According to DFT (LDA), B20 CoSi (001) (space group P213, cubic) (film thickness 8.8 Å) has an E_surf of 2.36 J/m².

At the PW91 level, WC-type NbN shows a DOS within ~0.4 eV of E_F of 0.130 states/eV per atom.

At the HSE06@PBE level, a sheet of monoclinic ordered Sb2S1.5Te1.5 (space group Cm, monoclinic) (thickness 1 layer) (remark: doubtful) shows an ionization potential (IP) of 4.98 eV.

According to SevenNet-l3i5 (machine-learned potential), monoclinic ordered Hf0.75Zr0.25O2 (space group P21, monoclinic) has a bulk elastic modulus of 214 GPa.

At the DFT (PBEsol) level, the (110) surface of CaHF (space group F-43m) (7.6 Å film) shows a calculated smallest direct gap of 4.256 eV.

At the PET-OMAD-S+D3(BJ) (machine-learned potential) level, a sheet of tetragonal SnPbO2 (space group P4/nmm, tetragonal) (4L) shows an energy of cleavage of 0.85 J/m².

According to DFT (LDA), the (11-20) surface of AlCu (space group R-3m) (9.6 Å film) has a work function Φ of 4.46 eV.

At the PW91 level, the point defect Zn_Ni (12-fold site) in tetragonal AlTlNi6N2 (space group P4/mmm, tetragonal) (Zn doping level: 16.7%) shows a DOS within ~0.4 eV of E_F of 0.589 states/eV per atom.

At the DFT (r2SCAN) level, the point defect Ru_Ta in monoclinic NbTaO5 (space group Pm, monoclinic) (at a (001) biaxial strain of +2.4% (ordered structure's axes), site fraction 1/4) (remark: doubtful) shows a total spin moment m_s of the cell of 3 Bohr magnetons.

In experiments on PtYSb (F-43m), the band gap is 0.16 eV (high-temperature resistivity). At the LAK level, cubic PtYSb (space group F-43m, cubic) shows a calculated smallest direct gap of 0.568 eV.

According to DFT (PBE), the neutral point defect Vac_Nb in tetragonal NbSF2 (space group P4/mmm, tetragonal) (32-atom supercell) has an average nearest-neighbor outward relaxation at the defect site of 0.213 Å and a max. displacement of host atoms of 2.335 Å.

According to PET-MAD-S 1.6 (machine-learned potential), trigonal ordered Na0.5Li0.5AlS2 (11-20) (space group P3m1, trigonal) (film thickness 9.6 Å) has an E_surf of 0.11 J/m².